## TlI [#88]
PBE results
energy of formation: -0.6 eV per atom
measured: TlI (Cmcm): formation enthalpy = -123.8 kJ/mol (298 K)

## TiZnLi$_2$O$_4$ [#82]
HSE06 results
volume: 11 Å³ per atom

## CuC$_3$NH$_4$I [#2]
r2SCAN+rVV10 results
exfoliation energy: 14.1 meV/Å²
depth of a free layer's highest filled level below the vacuum's: 4.50 eV
net moment of a free layer: 0 μB per nm²
computed excess of a free layer's least direct gap over its band gap: 0.19 eV
computed excess of a free layer's band gap over the crystal's: -0.12 eV

## Lu$_2$BaO$_4$ [#63]
HSE06 results
volume: 15 Å³ per atom

## InPdCe [#189]
PBE results
volume: 23 Å³ per atom
measured: volume = 22.95 Å³/atom (293 K, diffraction)

## HgPb$_4$S$_5$ [#38]
r2SCAN+rVV10 results
computed band gap: 0.7 eV

## SnNiEr [#189]
PBE results
shear modulus: 52 GPa
Young's modulus: 133 GPa

## IrCdIn2 [Cmcm]
r2SCAN results
density: 10.77 g/cm³
cohesive energy: 3.42 eV/atom
states at Fermi level: 0.33 per eV per atom

## MnF$_3$ [#98]
r2SCAN+U results
density: 2.34 g/cm³
energy above competing phases: 120 meV/atom
measured: MnF3 (triclinic, distorted rhombohedral, P-1): density = 3.66 g/cm³ (powder, X-ray diffraction)

## ordered LaHg$_{1.5}$Cd$_{0.5}$ [#191]
r2SCAN results
energy of formation: -0.5 eV per atom

## PbTlBr$_3$ [#63]
r2SCAN+rVV10 results
net moment: 0.0 μB per atom

## Co$_2$Rb$_5$S$_6$ [#12]
r2SCAN results
net moment: 0.0 μB per atom

## KScS$_2$O$_8$ [#8]
PBE0 results
computed least direct gap: 6.11 eV
density: 2.63 g/cm³
energy above competing phases: 172 meV/atom
measured: KScS2O8 (monoclinic, KFe(SO4)2 type, C2/m): density = 2.49 g/cm³ (directly measured density)

## LaRuB [P4/nmm]
PBE results
net moment: 0.0 μB per atom

## ZrTi2Be2B2 [Cmmm]
r2SCAN results
net moment: 0.0 μB per atom

## Fe$_8$Co$_3$ZnO$_{16}$ [#6]
r2SCAN+U results
net moment: 0.3 μB per atom

## IrSeI [#216]
rev-vdW-DF2 results
energy of formation: -0.2 eV per atom

## ZrCaTeO$_6$ [#149]
r2SCAN results
density: 4.78 g/cm³
energy above competing phases: 43 meV/atom
cohesive energy: 5.52 eV/atom

## NbOCl3 [P-421m], no spin
r2SCAN+rVV10 results
density: 3.14 g/cm³
cohesive energy: 4.69 eV/atom
measured: NbOCl3 (P42/mnm): density = 3.05 g/cm³

## GaBe$_2$PTe$_2$ [#186]
r2SCAN results
bulk modulus: 67 GPa

## Ti$_2$Ni$_3$LiO$_9$ [#1]
r2SCAN+U results
largest atomic moment: 1.59 μB
magnetisation: 0.24 T
lead of parallel spins over the best other order: 6 meV per magnetic atom

## BiIrSe2S [Pnma]
r2SCAN+rVV10 results
computed band gap: 0.3 eV

## AlMnMgO$_4$ [#74]
r2SCAN+U results
energy of formation: -2.8 eV per atom

## double perovskite MoFeSr$_2$O$_6$ [#87]
r2SCAN+U results
net moment: 0.4 μB per atom
measured: saturation moment per atom = 0.34 μB (tetragonal double perovskite, ceramic, SQUID magnetometry)